First-principles data

6H-CSi in P6<sub>3</sub>mc, started as P63mc
functional: PBEsol
shear modulus (Hill average): 184.8 GPa
Young's modulus (Hill average): 434.4 GPa
elastic constant C11: 493.1 GPa
elastic constant C12: 116.9 GPa
elastic constant C13: 60.91 GPa
experiment: shear modulus = 194 GPa (6H, ceramic, representative of fully dense polycrystal), Young's modulus = 470 GPa (6H, single crystal, 298 K, indentation on basal plane; platelets with minor 4H, indentation elastic recovery), C11 = 501 GPa (6H), C12 = 92 GPa (6H, 300 K, ultrasonic resonance), C13 = 52 GPa (6-layer polytype, single crystal, 300 K)

B20 GeRu, at 6 GPa
functional: PBE0@PBE
remark: doubtful: the step to a band edge, which was taken from another method's bands, may not hold here
calculated band gap: 0.77 eV
experiment: GeRu (B20 cubic, P213) at ambient pressure: band gap = 0.15 eV (ceramic, electrical resistivity)

In<sub>4</sub>N<sub>5</sub>Y in I4/m
functional: PBE
remark: without LO-TO splitting
highest zone-center phonon: 515 cm-1

rutile (O<sub>2</sub>Ti), +0.75% biaxial strain in the (100) plane
functional: GFN1-xTB (tight binding)
volume: 9.3 Å³/atom
experiment: unstrained O2Ti (P42/mnm): volume = 10.41 Å³/atom (diffraction)

zincblende GaSb in F-43m, -0.75% uniaxial strain along [110]
functional: LDA
energy relative to the unstrained cell: 0.447 meV/atom
uniaxial stress, positive in tension: -0.701 GPa

LaLuO<sub>8</sub>Ta<sub>2</sub> in P2
functional: PBEsol
mean distance from the La site to its 6 nearest neighbours: 2.401 Å

NY in Fm-3m, on the lattice of ScN
functional: PBE
remark: doubtful
density of states within about 0.2 eV of the Fermi level: 0.041 states/eV per atom

6H-SeZn, started as P63mc
functional: SevenNet-0+D3(BJ) (machine-learned potential)
shear modulus (Hill average): 22.46 GPa
Young's modulus (Hill average): 60.41 GPa
elastic constant C11: 97.05 GPa
elastic constant C12: 54.64 GPa
elastic constant C13: 42.75 GPa
elastic constant C33: 109.5 GPa
experiment: SeZn (F-43m): shear modulus = 29.1 GPa, Young's modulus = 71 GPa (polycrystal)

Co<sub>5</sub>Fe<sub>2</sub>Ni in P4/mmm, +1% uniaxial strain along [001]
functional: PBEsol
volume: 10.6 Å³/atom

CNZr<sub>2</sub> in R-3m
functional: PBE
density of states within about 0.4 eV of the Fermi level: 0.257 states/eV per atom
energy relative to the P-3m1 order: -29.86 meV/atom

CuInO<sub>2</sub> in P4mm, at 12 GPa
functional: SevenNet-l3i5 (machine-learned potential)
volume: 11.2 Å³/atom
experiment: CuInO2 (R-3m) at ambient pressure: volume = 13.60 Å³/atom (diffraction)

ordered Sn<sub>0.5</sub>Ge<sub>2.5</sub>N<sub>4</sub> in R-3m
functional: MACE-MPA-0 (machine-learned potential)
lowest optical phonon at the zone centre (negative if imaginary): 124.9 cm⁻¹

pre-perovskite O<sub>3</sub>PbTi in I4/m
functional: GLLB-SC
calculated smallest direct gap: 3.705 eV

As<sub>2</sub>In<sub>3</sub>P in C2, C2 order with 50% unlike pairs
functional: WC
remark: doubtful: it includes the strain energy of another functional's geometry
formation energy: -0.20 eV/atom

CaFeO<sub>6</sub>Si<sub>2</sub> in C2/c
functional: RPBE
calculated band gap: 0.29 eV

ordered Sn<sub>0.25</sub>Si<sub>0.75</sub>S<sub>2</sub> in C2
functional: HSE06
calculated smallest direct gap: 3.361 eV